We ran RPBE on a (11-20) slab of CoAg (P-6m2) (8.1 Å film) and found that its work function Φ is 3.78 eV.
We ran PBE on a (1 0 0) slab of Zr3Ga2 (P4/mbm) (7.3 Å film) and found that its work function Φ is 3.31 eV.
When a (1 0 0) slab of ScNbB2 (Pmn21) (6.3 Å film) is calculated with PBE, the work function Φ is 3.52 eV.
Experimentally, NiSi (Pnma) has a work function of 4.84 eV. We ran r2SCAN on the (001) surface of B20 NiSi (P213) (8.9 Å film) and found that its work function Φ is 4.80 eV.
When a (1 1 0) slab of V2MnFe (P4/mmm) (6.0 Å film) is calculated with BLYP (remark: doubtful), the work function Φ is 3.98 eV.
We ran LDA on a (001) film of MgCuAl2 (about 14 Å thick, with Ti for the outermost Al) and found that its work function Φ is 2.40 eV.
We ran PBEsol on a (1 1 0) slab of TiNbGe2Si2 (F222) (4.2 Å film) and found that its work function Φ is 4.52 eV.
When a (1 0 0) slab of HfNiSi2 (Pmn21) (3.8 Å film) is calculated with PBEsol, the work function Φ is 4.47 eV.
When a (11-20) film of Bi (about 14 Å thick, with Ge for the outermost Bi) is calculated with r2SCAN (remark: doubtful), the work function Φ is 4.59 eV.
When a (0001) slab of Mg3Au (P63/mmc) (17.0 Å film) is calculated with PBEsol, the work function Φ is 3.33 eV.
When a film, in (001) orientation, of Hf2Au (about 12 Å thick) is calculated with LDA, the work function Φ is 4.26 eV.
We ran r2SCAN on a (1 0 0) slab of CoNiSi4 (Pmmn) (7.6 Å film) and found that its work function Φ is 5.09 eV.
As measured, Co (hcp, P63/mmc) has a work function of 5 eV. When the (10-10) surface of hcp Co (P63/mmc) (6.5 Å film) is calculated with PBEsol, the work function Φ is 3.75 eV.
When the (100) surface of D022 VPt3 (I4/mmm) (5.8 Å film) is calculated with PBE, the work function Φ is 4.70 eV.
We ran PBEsol on a (10-10) film of K2RhF6 (about 10 Å thick) and found that its work function Φ is 5.28 eV.
When the (11-20) surface of SnSi3C4 (P3m1) (4.8 Å film) is calculated with LDA, the work function Φ is 5.10 eV.
We ran LDA on the (0001) surface of FeRu3 (P63/mmc) (8.3 Å film) (remark: doubtful) and found that its work function Φ is 5.38 eV.
We ran PBE on a (0 1 0) slab of RhPtO4 (Cmmm) (12.9 Å film) and found that its work function Φ is 6.65 eV.
When a (1 1 0) slab of B2 ruthenium monoaluminide (Pm-3m) (8.4 Å film) is calculated with LDA, the work function Φ is 4.98 eV.
We ran PBEsol on a (0 1 0) slab of CoPtSi2 (Pmc21) (5.9 Å film) and found that its work function Φ is 4.80 eV.
We ran PBE on a (1 0 0) slab of IrPtGe2 (Pmn21) (9.1 Å film) and found that its work function Φ is 4.76 eV.
When the (11-20) surface of PtSeTe (P3m1) (9.8 Å film) is calculated with PBE, the work function Φ is 4.96 eV.
We ran PBE on a (001) film of ZnPt (about 7 Å thick, with Al for the outermost Pt) and found that its work function Φ is 4.22 eV.
In experiments on TaS2 (P63/mmc), the work function is 5.6 eV. When a two-dimensional crystal of 3R-tantalum disulphide (1 layer) is calculated with LDA, the work function Φ is 6.16 eV.